Calculated properties

We ran GGA-PBEsol on monoclinic tungsten trioxide (space group P2_1/c) (+1.2% shear strain between [010] and [100]) (remark: doubtful: the cells may differ in a second way, such as a distortion that only some of them made, so their differences needn't come from the stated change) and found that its computed band gap is 1.4 eV. Experiment gives unstrained WO3 (P21/c) a band gap of 2.6 eV. When ordered PbHf0.5Zr0.5O3 (space group P4mm) is calculated with SevenNet-0 (machine-learned potential), the formation energy is -2.5 eV/atom. When Al2Sc (space group Fd-3m) (on the lattice of YAl2) is calculated with PET-OMat-S (machine-learned potential) (remark: without LO-TO splitting), the highest zone-center phonon is 383 cm-1. We ran SCAN on CoRu (space group Pm-3m) (remark: doubtful) and found that its formation energy is 0.2 eV/atom. When TiGeSi (space group F222) is calculated with GGA-PBEsol, the density of states within about 0.2 eV of the Fermi level is 0.365 states/eV per atom. When ordered Sn0.5Ge0.5O2 (space group P2_1/c) (+1.6% biaxial strain in the (001) plane, other dimensions held) is calculated with GGA-PBEsol (remark: without LO-TO splitting), the highest zone-center phonon is 659 cm-1. We ran PET-OMat-S (machine-learned potential) on Nb7HfN8 (space group P2/m) and found that its volume is 11 Å³/atom. We ran GGA-PBE on Cs3Cl2I (space group P-6m2) and found that its density is 3.365 g/cm³, its mean distance to the nearest neighbour is 3.625 Å, its lattice constant a is 5.002 Å, its lattice constant c is 13.59 Å and its mean distance from the Cs site to its first shell of neighbours is 3.732 Å. We ran GFN1-xTB (tight binding) on BiTe3 (space group R3m) and found that its volume is 28 Å³/atom. We ran GGA-PBE on SnTiSr2O6 (space group P4/mmm) and found that its lattice constant a is 4.036 Å, its lattice constant c is 8.034 Å, its density is 5.556 g/cm³ and its mean distance to the nearest neighbour is 2.147 Å. We ran PBE+D3(BJ) on ordered BiSbSe1.5Te1.5 (space group Cm) (at 3 GPa) and found that its longest distance from Bi to its first shell of neighbours is 3.207 Å and its change in volume is -6.055 %. We ran PET-OMAD-S (machine-learned potential) on In2BPSb2 (space group P3m1) and found that its formation energy is 0.2 eV/atom. When TaSiC2 (space group P6_3mc) is calculated with DFT-LDA, the volume is 12 Å³/atom. When NiCo2Fe (space group P4/mmm) (+2.4% biaxial strain in the (001) plane) is calculated with GGA-PBEsol, the volume is 11 Å³/atom. We ran vdW-DF-cx on Mo2Nb (space group Fmmm) and found that its lowest optical phonon at the zone centre (negative if imaginary) is 149.2 cm⁻¹. We ran GGA-PBEsol on Al3PtLa (space group I4mm) and found that its density of states within about 0.2 eV of the Fermi level is 0.503 states/eV per atom. We ran GGA-PBEsol on Al4NiCoIr2 (space group P4/mmm) and found that its volume is 13 Å³/atom. We ran PET-OMAD-S (machine-learned potential) on Bi2Sb2P3Cl3 (space group Cm) and found that its formation energy is 0.0 eV/atom. When Mn2Ni3O8 (space group C2/m) is calculated with r²SCAN, the largest spin moment on one atom is 3.040 μB. We ran BLYP on hexagonal tungsten carbide (space group P-6m2) and found that its density of states within about 0.2 eV of the Fermi level is 0.159 states/eV per atom and its mean Fermi velocity is 5.039 10⁵ m/s. We ran HSE03 on 2H-aluminum nitride and found that its computed smallest direct gap is 5.310 eV. Experimentally, it has a band gap of 6.2 eV (2H, direct). When NbAlPbLaO6 (space group F-43m) (at 10 GPa) is calculated with PBE+SOC, the density of states within about 0.2 eV of the Fermi level is 0.532 states/eV per atom. When an isolated sheet of ZnPbTe2 (+0.5% biaxial strain in its plane) is calculated with PET-MAD-S 1.6 (machine-learned potential), the lowest optical phonon at the zone centre (negative if imaginary) is 22.22 cm⁻¹. We ran r²SCAN on Mo5W (space group C2/m) and found that its density of states within about 0.2 eV of the Fermi level is 0.523 states/eV per atom. We ran GGA-PBEsol on Be4CdS5 (space group R3m) and found that its hole mass (harmonic mean over directions) is 0.712 m_e. We ran GGA-PBEsol on hafnium oxide (HfO2) (space group P4_2/nmc) (-1.5% biaxial strain in the (001) plane) and found that its static dielectric constant is 41. As measured, unstrained HfO2 (phase not stated) has a static permittivity of 25 (298 K). We ran PET-OMAD-S (machine-learned potential) on ordered Ba0.5Sr0.5TiO3 (space group Fm-3m) (+0.5% uniaxial strain along [110]) and found that its volume is 12 Å³/atom. We ran r²SCAN on MgGeSb2 (space group Pna2_1) and found that its formation energy is -0.1 eV/atom. We ran revPBE+D3(BJ) on matlockite-type calcium hydride bromide (+2% biaxial strain in the (001) plane) and found that its energy relative to the unstrained cell is 2.519 meV/atom and its mean in-plane stress, positive in tension is 1.115 GPa. We ran r²SCAN on C14 Laves phase Fe2Ti (space group P6_3/mmc) (-2.4% biaxial strain in the (0001) plane, other dimensions held) (remark: doubtful) and found that its density of states within about 0.4 eV of the Fermi level is 0.797 states/eV per atom, its spin polarisation near the Fermi level is -8.46 % and its largest spin moment on one atom is 1.826 μB. When Fe2Ti (P63/mmc) is measured, the ordered moment is 1.4 μB (for Fe, the largest, on the 6h site, at 4 K). When Pt2Mo-type Ni2V (space group Immm) (+0.75% biaxial strain in the (010) plane) is calculated with GGA-PBE, the computed band gap is 0.0 eV. We ran RPBE+U on manganese selenate (MnSeO4) (space group Cmcm) (spins ferromagnetic) and found that its magnetic moment is 0.8 μB/atom.